Computed values

[WC] monoclinic CdIn2Se2Te2 in #5, +3% strain applied along the [100] axis: computed min. direct gap = 0.715 eV
[r2SCAN] CdSnSTe in P3m1: computed min. direct gap = 1.262 eV
[PBEsol] triclinic SnGeSi4 in #2, -1.5% strain applied along the [010] axis: computed min. direct gap = 0.765 eV
[PBE0@PBE] orthorhombic Bi2WO6 in #41: computed min. direct gap = 3.832 eV
[PBE] ZrSiO4 in I41/amd: computed min. direct gap = 4.833 eV
[PBE+D3(BJ)] trigonal Ga4TeSe2S in #156, -2.4% (0001) biaxial strain: computed min. direct gap = 0.532 eV
[PBE+D3(BJ)] WMoS2Se2 in P3m1, +1% biaxial strain in the (0001) plane, other dimensions held: computed min. direct gap = 1.339 eV; vs experiment: WMoS2Se2 (alloy, P63/mmc): optical gap 1.74 eV (nanostructure, UV-Vis absorbance)
[PBEsol] rhombohedral Ga3AlO6 in #146: computed min. direct gap = 3.481 eV; vs experiment: Al0.5Ga1.5O3 (alloy, monoclinic beta, C2/m): band gap 5.15 eV (film, XPS energy loss onset)
[GW (G0W0@PBE)] monoclinic SnSi3O8 in #10: computed min. direct gap = 5.358 eV
[GW (G0W0@PBE)] trigonal SiGe in #164, +1.2% (0001) biaxial strain (remark: doubtful: the step to a band edge, which was taken from another method's bands, may not hold here): computed min. direct gap = 0.694 eV
[r2SCAN] Bi2InSbTe6, nanosheet: computed min. direct gap = 1.065 eV
[r2SCAN] RbBr in Fm-3m, on the lattice of RbI: computed min. direct gap = 4.438 eV; vs experiment: unstrained RbBr (rocksalt, Fm-3m): band gap 7.4 eV
[PBE0+D3(BJ)-ATM] rhombohedral Na3CuI4 in #166: computed min. direct gap = 4.018 eV
[GLLB-SC] rhombohedral MoW3S8 in #160, -1.5% (0001) biaxial strain: computed min. direct gap = 1.931 eV; vs experiment: Mo0.25W0.75S2 (alloy, P63/mmc): optical gap 1.9 eV (1 layer, reflectance contrast at room temperature)
[HSE06@PBE] Ga2AlP3 in P3m1: computed min. direct gap = 2.828 eV
[PBE] CoSb3 skutterudite: computed min. direct gap = 0.155 eV; vs experiment: band gap 0.2 eV (skutterudite, approximate)
[HSE06] orthorhombic Na2Ge2Se5 in #63, -1.6% strain applied along the [010] axis: computed min. direct gap = 2.668 eV
[LDA] trigonal B2NP in #156: computed min. direct gap = 1.026 eV
[r2SCAN+D3(BJ)-ATM] GaSe, nanosheet: computed min. direct gap = 2.646 eV
[PBEsol] rhombohedral Li2Co3TaO8 in #166, +1% strain applied along the [0001] axis (remark: doubtful): computed min. direct gap = 0.810 eV
[GW (G0W0@PBE)] strontiofluorite (SrF2), (110) plane strained biaxially by +1%, remaining dimensions unchanged: computed min. direct gap = 10.22 eV
[PBE0@PBE] Sb3GaSe4Te2, nanosheet, +3% equibiaxial in-plane strain: computed min. direct gap = 1.421 eV
[HSE06] tetragonal Ba2ZrSnO6 in #123: computed min. direct gap = 3.790 eV; vs experiment: BaZr0.5Sn0.5O3 (alloy, Pm-3m): band gap 4.2 eV (UV-vis diffuse reflectance at room temperature)
[HSE06@PBE] monoclinic LuTa3O9 in #11, -1.5% (100) biaxial strain: computed min. direct gap = 5.528 eV
[PBEsol] orthorhombic CdMg4SSe4 in #44: computed min. direct gap = 2.222 eV
[HSE06@PBE] orthorhombic Cs2AgTaS4 in #70: computed min. direct gap = 3.792 eV
[GW (G0W0@PBEsol)] rock salt LiH, +2% strain applied along the [111] axis: computed min. direct gap = 4.738 eV
[PW91] Cu2InGaO4 in P2/m: computed min. direct gap = 0.389 eV
[LDA] CdI2-type SnSe2: computed min. direct gap = 0.620 eV; vs experiment: smallest direct gap 1.62 eV (CdI2 type, single crystal, 300 K, forbidden direct transitions, optical absorption edge)
[PBEsol] monoclinic GeSn2N4 in #6: computed min. direct gap = 0.196 eV
[HSEsol] tetragonal LaYAl2O6 in #123, +3% (001) biaxial strain: computed min. direct gap = 4.461 eV
[PBE0@PBE] orthorhombic Ba2ZrGeO6 in #38, same cell size and shape as Pb2ZrGeO6: computed min. direct gap = 5.498 eV